Calculated properties

Calculations on manganese dibromide (P$\bar{3}$m1) with SCAN (remark: in its own antiferromagnetic order) yield a magnetic moment per atom of 0.0 Bohr magnetons per atom.
Calculations on rutile chromium dioxide (P4$_{2}$/mnm) with revPBE+D3 yield a magnetic moment per atom of 0.7 Bohr magnetons per atom. As measured, it has a saturation moment per atom of 0.677 μB (extrapolated to 0 K).
With r2SCAN+D3, we obtain for Eu2O2(SO4) (C2/c) a magnetic moment per atom of 1.3 Bohr magnetons per atom.
With AM05, we obtain for C15 NbCo$_{2}$ a magnetic moment per atom of 0.0 Bohr magnetons per atom.
Calculations on copper iron selenide (P$\bar{4}$2m) with r2SCAN+rVV10 (remark: in its own antiferromagnetic order) yield a magnetic moment per atom of 0.0 Bohr magnetons per atom.
Calculations on Nb3Br8 (R-3m) with DFT (LDA) yield a magnetic moment per atom of 0.0 Bohr magnetons per atom.
Calculations on WAl$_{4}$ (Cm) with MS2 yield a magnetic moment per atom of 0.0 Bohr magnetons per atom.
With r2SCAN+D3, we obtain for YbAgGe (P$\bar{6}$2m) a magnetic moment per atom of 0.1 Bohr magnetons per atom.
Calculations on C15 ZrFe$_{2}$ (Fd$\bar{3}$m) with PBE+D3 yield a magnetic moment per atom of 1.0 Bohr magnetons per atom. In the lab, it shows a net moment of 1.05 μB/atom (at 4.2 K).
With optB88-vdW, we obtain for Yb$_{2}$CdS$_{4}$ (Fd$\bar{3}$m) (remark: in its own antiferromagnetic order) a magnetic moment per atom of 0.0 Bohr magnetons per atom.
Calculations on MnGeAs2 (I-42d) with HSEsol (remark: in its own antiferromagnetic order) yield a magnetic moment per atom of 0.0 Bohr magnetons per atom.
With revTPSS, we obtain for trinickel tetrasulfide (Fd$\bar{3}$m) a magnetic moment per atom of 0.0 Bohr magnetons per atom.
Calculations on blue bronze K$_{3}$Mo$_{10}$O$_{30}$ with vdW-DF2 yield a magnetic moment per atom of 0.0 Bohr magnetons per atom.
Calculations on Mn7SiO12 (I41/acd) with r2SCAN+U yield a magnetic moment per atom of 1.4 Bohr magnetons per atom.
With vdW-DF2, we obtain for TlAgSe2 (P-31m) a magnetic moment per atom of 0.0 Bohr magnetons per atom.
With MS2, we obtain for manganese bismuth telluride (R$\bar{3}$m) (remark: in its own antiferromagnetic order) a magnetic moment per atom of 0.0 Bohr magnetons per atom.
With vdW-DF-cx, we obtain for Heusler Mn2VAl (Fm-3m) a magnetic moment per atom of 0.5 Bohr magnetons per atom. Experiment gives it a saturation moment per atom of 0.455 μB (L2_1).
Calculations on YGa (Cmcm) with DFT-r2SCAN yield a magnetic moment per atom of 0.1 Bohr magnetons per atom.
Calculations on alpha-samarium with DFT-r2SCAN (remark: in its own antiferromagnetic order; 4f moments left out) yield a magnetic moment per atom of 0.0 Bohr magnetons per atom.
With DFT-PBE, we obtain for NaYbP2S6 (P-1) a magnetic moment per atom of 0.1 Bohr magnetons per atom.
Calculations on CdI2-type manganese diiodide with DFT-PBEsol (remark: in its own antiferromagnetic order) yield a magnetic moment per atom of 0.0 Bohr magnetons per atom.
Calculations on CeSn$_{3}$ (Pm$\bar{3}$m) with r2SCAN+D3 (remark: in its own antiferromagnetic order) yield a magnetic moment per atom of 0.0 Bohr magnetons per atom.
With r2SCAN-L, we obtain for cerium tetraboride (P4/mbm) a magnetic moment per atom of 0.0 Bohr magnetons per atom.
With RPBE, we obtain for NaCl-type ytterbium monophosphide a magnetic moment per atom of 0.0 Bohr magnetons per atom.